HSE predicts that Na3La2(BO3)3 in Amm2 has a calculated E_gap of 5.49 eV. HSE predicts that orthorhombic Ag2GeS3 in No. 36 has a calculated E_gap of 1.64 eV. Measurements on it find a band gap of 2.04 eV (powder, UV-vis diffuse reflectance). HSE gives Li5BiO5 in C2/m a calculated E_gap of 3.02 eV. HSEsol gives orthorhombic barium magnesium cadmium telluride (BaMg7Cd24Te32) in No. 42 a calculated E_gap of 1.78 eV. HSE predicts that rhombohedral Ba3SeO6 in No. 148 has a calculated E_gap of 4.67 eV. r2SCAN+rVV10 gives strontianite (SrCO3) in No. 62 a calculated E_gap of 5.06 eV. HSE gives rhombohedral gallium telluride (GaTe) in No. 166 a calculated E_gap of 0.59 eV. In the lab, GaTe (layered, C2/m) shows a band gap of 1.8 eV (0 K). G0W0 with spin-orbit coupling gives monoclinic SbAsSe3 in No. 14 a calculated E_gap of 1.92 eV. HSE predicts that triclinic CuNbO3F in No. 2 has a calculated E_gap of 4.02 eV. HSE predicts that orthorhombic magnesium mercury sulfide (Mg2HgS3) in No. 43 has a calculated E_gap of 2.79 eV. HSE gives tetragonal FeBe16Sn7Ge8As32 in No. 81 a calculated E_gap of 0.00 eV. HSE predicts that ilmenite MgSnO3 has a calculated E_gap of 4.56 eV. In experiments on MgSnO3 (phase not stated), the optical gap is 3.38 eV (film, direct allowed, spray-deposited from 1:1 Mg:Sn solution, annealed at 500 C, Tauc plot). r²SCAN predicts that MgCu2-type SrAl2 has a calculated E_gap of 0.00 eV. HSE gives orthorhombic barium gallium oxide (Ba2Ga6O11) in No. 58 a calculated E_gap of 4.56 eV. HSE predicts that tetragonal barium aluminum telluride (BaAl2Te4) in No. 125 has a calculated E_gap of 2.33 eV. r2SCANh gives monoclinic Zn16AsSe15 in No. 8 a calculated E_gap of 0.00 eV. DD-r2SCANH with spin-orbit coupling gives orthorhombic ordered Mg0.75Zn0.25Te in No. 25 a calculated E_gap of 3.25 eV. r2SCANh predicts that monoclinic Ge23RuO48 in No. 5 has a calculated E_gap of 2.46 eV. r²SCAN gives orthorhombic Co-Al compound CoAl4 in No. 74 a calculated E_gap of 0.00 eV. HSE gives Ra4Zr3O10 in I4/mmm a calculated E_gap of 4.69 eV. an optimally tuned hybrid with spin-orbit coupling predicts that zinc blende MgTe has a calculated E_gap of 3.91 eV. In the lab, MgTe (F-43m) shows a band gap of 3.6 eV. r2SCANh gives monoclinic Ag8Rh7SbS16 in No. 8 a calculated E_gap of 0.13 eV. r2SCAN+rVV10 gives orthorhombic TiGeSi in No. 63 a calculated E_gap of 0.00 eV. HSE06 with spin-orbit coupling gives Ba2Sr(AsO4)2 in R-3m a calculated E_gap of 6.24 eV.